Computed values

With HSE06, we obtain for ordered Sr<sub>0.5</sub>Ca<sub>1.5</sub>NF [No. 166] a K<sub>0</sub> of 69 GPa. Calculations on SnPt<sub>2</sub>Se<sub>6</sub> [No. 164] (+0.5% biaxial strain parallel to (0001)) with HSE06+D3(BJ) yield a density of states within about 0.2 eV of the Fermi energy of 0.083 states/eV per atom, an E<sub>strained</sub> − E<sub>unstrained</sub> of 0.629 meV atom⁻¹ and a ⟨σ<sub>∥</sub>⟩ (tension positive) of 0.908 GPa. Calculations on BaPtWO6 [P312] with r2SCAN (remark: doubtful) yield an average electron effective mass of 2.36 m_0. Calculations on K2ScBO4 [I-4] with PBEsol (remark: without LO-TO splitting) yield a highest optical phonon frequency at Γ of 892 cm-1. With PBEsol, we obtain for HfPdNi<sub>2</sub>Ge<sub>2</sub> [No. 99] a density of states within about 0.2 eV of the Fermi energy of 1.033 states/eV per atom, a Hill-averaged shear modulus G<sub>H</sub> of 32.99 GPa, a polycrystalline Young's modulus (Hill) of 92.77 GPa, a stiffness matrix element C11 of 196.1 GPa, a stiffness matrix element C12 of 127.2 GPa and a stiffness matrix element C13 of 155.4 GPa. Calculations on ordered NaBr<sub>0.2</sub>I<sub>0.8</sub> [No. 139] with r2SCAN yield a length of lattice vector a of 4.512 Å, a c-axis lattice parameter of 31.79 Å, a volumetric mass density of 3.604 g cm⁻³ and an average nearest-neighbor distance of 3.108 Å. Calculations on Al<sub>3</sub>PO<sub>7</sub> [No. 160] with LDA yield a formation energy per atom of -3.1 eV atom⁻¹. Calculations on ordered Al<sub>0.5</sub>In<sub>1.5</sub>SbBi [No. 42] with PET-OMat-S (machine-learned potential) yield a formation energy per atom of 0.0 eV atom⁻¹. With r2SCAN, we obtain for Zr2Hf3Ir [R-3m] a resistivity ρ at 300 K of 52 μΩ cm. Calculations on MoN2F4 [P-1] with HSE06 yield a net magnetic moment μ of 0.3 μB/atom. Experimentally, NbTiCN (alloy, Fm-3m) has a Young's modulus of 460 GPa (sound velocity) and a Poisson's ratio of 0.22 (sound velocity). Calculations on NbTiCN [No. 10] with PET-OMat-S (machine-learned potential) yield a Hill-averaged shear modulus G<sub>H</sub> of 153.7 GPa, a polycrystalline Young's modulus (Hill) of 387.8 GPa, a VRH Poisson's ratio of 0.262, a longitudinal sound speed in the polycrystalline material of 8.524 km/s, a polycrystalline shear wave velocity of 4.843 km/s and a Debye temperature Θ<sub>D</sub> from the average sound velocity of 730.5 K. With HSE06, we obtain for TiReSn<sub>2</sub>S<sub>8</sub> [No. 12] a formation energy per atom of -0.6 eV atom⁻¹. With HSEsol, we obtain for VTeSe [No. 10] a net magnetic moment μ of 0.4 μB/atom. Calculations on L12 TiIr<sub>3</sub> (-2% biaxial strain parallel to (111)) with MACE-MPA-0 (machine-learned potential) yield an E<sub>strained</sub> − E<sub>unstrained</sub> of 26.16 meV atom⁻¹ and a ⟨σ<sub>∥</sub>⟩ (tension positive) of -15.10 GPa. In experiments on PbSnS3 (orthorhombic, Pnma), the band gap is 1.05 eV. With HSE06, we obtain for PbSnS<sub>3</sub> [No. 12] a calculated direct band gap of 1.496 eV. With PET-OMat-S (machine-learned potential), we obtain for MgHg<sub>2</sub>Se<sub>2</sub>Te [No. 44] a Hill-averaged shear modulus G<sub>H</sub> of 13.07 GPa, a polycrystalline Young's modulus (Hill) of 35.19 GPa, a VRH Poisson's ratio of 0.345, a longitudinal sound speed in the polycrystalline material of 2.985 km/s, a polycrystalline shear wave velocity of 1.450 km/s and a Debye temperature Θ<sub>D</sub> from the average sound velocity of 153.4 K. With SCAN+rVV10, we obtain for MgSe [Pmmn] a mean atomic volume of 28 Å³/atom. With HSE06+BSE, we obtain for ordered LiAlS<sub>1.5</sub>Se<sub>0.5</sub> [No. 5] a refractive index n at 589 nm with electron-hole interaction of 2.371. With MACE-MPA-0 (machine-learned potential), we obtain for TeSeO6 [Pnn2] a K<sub>0</sub> of 81 GPa. Experimentally, Bi2Se3 (R-3m) has a volume of 28.38 Å³/atom (diffraction). Calculations on Bi<sub>2</sub>Se<sub>3</sub> (bismuth triselenide) [No. 11] with LDA yield a mean atomic volume of 29 Å³/atom. Calculations on Ti<sub>3</sub>NiN [No. 63] with PBEsol yield a mean atomic volume of 12 Å³/atom. Calculations on InGa<sub>5</sub>Sb<sub>4</sub>As<sub>2</sub> [No. 1] with PET-OMat-S (machine-learned potential) yield a formation energy per atom of -0.2 eV atom⁻¹. Calculations on intermetallic MgLaAu2Zn2 [P-3m1, No. 164] with r2SCAN yield a density of states within about 0.2 eV of the Fermi energy of 0.563 states/eV per atom, a direction-averaged Drude plasma frequency of 4.809 eV, a basal-plane Drude plasma energy ħω_p of 5.262 eV, a free-carrier plasma energy in the c direction of 3.741 eV, a ρ × λ (directional average) of 13.02 10⁻¹⁶ Ω m² and a basal-plane resistivity scaling figure of merit (ρ<sub>0λ</sub>) of 11.40 10⁻¹⁶ Ω m². With HSEsol, we obtain for MgLaAg<sub>2</sub>Al [No. 119] (same cell size and shape as MgLaCu<sub>2</sub>Al) a density of states within about 0.2 eV of the Fermi energy of 0.604 states/eV per atom. With r²SCAN+SOC, we obtain for CuRhPt<sub>2</sub>Al<sub>4</sub> [No. 99] a formation energy per atom of -0.8 eV atom⁻¹. With r2SCAN, we obtain for CaIn2O4 [Cmcm] (+0.5% biaxial strain in the (100) plane) a mean atomic volume of 13 Å³/atom. With PBEsol, we obtain for Ni<sub>3</sub>ZnSi<sub>2</sub> [No. 191] a basal-plane resistivity scaling figure of merit (ρ<sub>0λ</sub>) of 19.66 10⁻¹⁶ Ω m², an out-of-plane (c-axis) ρλ product of 6.169 10⁻¹⁶ Ω m², a VRH Poisson's ratio of 0.277, a longitudinal sound speed in the polycrystalline material of 6.729 km/s, a polycrystalline shear wave velocity of 3.735 km/s and a Debye temperature Θ<sub>D</sub> from the average sound velocity of 529.6 K. With N12, we obtain for Ti3Cu [Pm-3n] a density of states within about 0.2 eV of the Fermi energy of 1.383 states/eV per atom, a Hill-averaged shear modulus G<sub>H</sub> of 46.95 GPa, a polycrystalline Young's modulus (Hill) of 124.7 GPa, a stiffness matrix element C11 of 205.8 GPa, a stiffness matrix element C12 of 77.87 GPa and a stiffness matrix element C44 of 38.10 GPa. Calculations on Mg2ZrN2 [P-3m1] (-3% uniaxial strain along [0001]) with PBEsol yield a mean atomic volume of 13 Å³/atom. With optB88-vdW, we obtain for SnPb3STeSe2 [#25] (+2% uniaxial strain along [100]) a mean atomic volume of 32 Å³/atom. Calculations on Au<sub>2</sub>InSn<sub>7</sub> [No. 1] with r2SCAN yield a density of states within about 0.4 eV of the Fermi energy of 0.388 states/eV per atom and a highest Gamma-point phonon wavenumber of the calculated cell of 135.2 cm-1. Calculations on AlGa<sub>3</sub>TiO<sub>8</sub> [No. 8] (at 15 gigapascals) with optB88-vdW yield a calculated bandgap energy of 2.8 eV.